Simulation summary

According to r2SCAN, TaNb2N3 in P21/m, No. 11 (+2% uniaxial strain along [001]) has a N(E) within ~0.4 eV of EF of 0.402 states/eV per atom, a strain energy per atom of 0.528 meV per atom and a uniaxial normal stress (compression negative) of 0.165 GPa.
According to PBEsol, Ti4Ir7Co in C2/m, No. 12 has an average distance from the Ti site to its 16 nearest neighbors of 2.988 angstrom.
At the PET-OMAD-S+D3(BJ) (machine-learned potential) level, Cd6S5Se in P-4m2 shows a heat of formation of -0.63 eV per atom.
At the LAK level, L21 MnRh2Ti shows a calculated band gap of 0.00 eV.
At the PBE level, Sc2TaNbSe6 in R3 (+2% biaxial strain in the (0001) plane) shows a V/N of 23.1 A^3/atom.
According to SCAN, Li2RhGa in F-43m, No. 216 (+3% biaxial strain in the (001) plane) has a N(E) within ~0.2 eV of EF of 0.314 states/eV per atom and an average Fermi velocity of 7.927 10⁵ m/s.
At the revPBE level, LuVAg in Fmm2, No. 42 shows a N(E) within ~0.4 eV of EF of 0.718 states/eV per atom and a highest spin moment of any atom of 2.297 μ_B.
At the r2SCAN level, CoIr3Sn4 in R3 (on the lattice of CoNi3Sn4) shows a calculated band gap of 0.00 eV.
According to HSE06, a two-dimensional crystal of Zn3CoBr8 has a magnetic moment of 0.25 μB per atom.
According to PBE, PtNi3Si4 in P21, No. 4 (+3% uniaxial strain along [001]) has a maximum first-shell bond length around silicon of 2.860 angstrom and an average lateral strain of -1.156 %.
According to GW (G0W0@PBE), marcasite-type RuP2 (+1% uniaxial strain along [100]) has a calculated band gap of 0.88 eV. Experiment gives unstrained RuP2 (Pnnm) an optical gap of 0.8 eV (300 K, direct).
At the PBE+D3(BJ) level, ordered InSe0.75S0.25 in P3m1, No. 156 shows a heat of formation of -0.50 eV per atom.
At the GW (G0W0@PBE) level, cubic perovskite PbSnO3 (on the lattice of CaSnO3) shows a calculated band gap of 2.86 eV. When unstrained PbSnO3 (Fd-3m) is measured, the band gap is 2.8 eV (powder, UV-vis diffuse reflectance).
According to PBEsol, CuO in P42/mmc, No. 131 (remark: without LO-TO splitting) has a highest Γ-point phonon frequency of 556 cm-1. When CuO (monoclinic tenorite, C2/c) is measured, the highest zone-centre phonon is 633.5 cm⁻¹ (powder, in situ Raman).
According to SevenNet-l3i5+D3(BJ) (machine-learned potential), B2NP in P-6m2 (remark: doubtful: it relaxed to a cell whose proportions differ from the given one's by over 8%) has a wavenumber of the lowest-lying optical phonon at the Brillouin zone centre (negative if imaginary) of -358.9 cm-1.
According to PET-OMAD-S (machine-learned potential), R8 Si in R-3 (+1% uniaxial strain along [0001], other dimensions held) has a strain energy per atom of 0.928 meV per atom and a uniaxial normal stress (compression negative) of 1.585 GPa.
According to SevenNet-0 (machine-learned potential), ordered W0.5Mo0.5 in R-3m, No. 166 has a heat of formation of 0.10 eV per atom.
According to PET-MAD-S 1.6 (machine-learned potential), a two-dimensional crystal of ordered Hf0.5Zr0.5O2 has a wavenumber of the lowest-lying optical phonon at the Brillouin zone centre (negative if imaginary) of 61.38 cm-1.
At the rigid-ion Morse (force field) level, MgZn2O3 in Cm, No. 8 (+3.6% biaxial strain in the (100) plane, other dimensions held) shows a strain energy per atom of 27.35 meV per atom and an average in-plane stress (tensile positive) of 9.499 GPa.
At the r2SCAN level, MgTaNbO6 in P-421m (+3% biaxial strain in the (100) plane) shows a hole effective mass mh* harmonically averaged over directions of 2.159 m0.
At the EAM (force field) level, TiWCo6 in P4/mmm, No. 123 shows an elastic constant C44 of 104.4 GPa, a Poisson's ratio (Hill) of 0.374, a polycrystalline longitudinal sound velocity of 4.884 km s⁻¹, a polycrystalline transverse sound velocity of 2.191 km s⁻¹ and a θD from the mean sound velocity of 317.1 K.
According to PET-OMAD-S (machine-learned potential), hexagonal Mg2Ni in P6222 has a V/N of 16.6 A^3/atom. When it is measured, the volume is 17.17 Å³/atom (diffraction).
At the PET-MAD-S 1.6 (machine-learned potential) level, Li6MgCl8 Suzuki phase shows a heat of formation of -2.10 eV per atom.
At the LDA level, RbScSiO4 in P63, No. 173 (remark: doubtful) shows a hole effective mass mh* harmonically averaged over directions of 2.529 m0.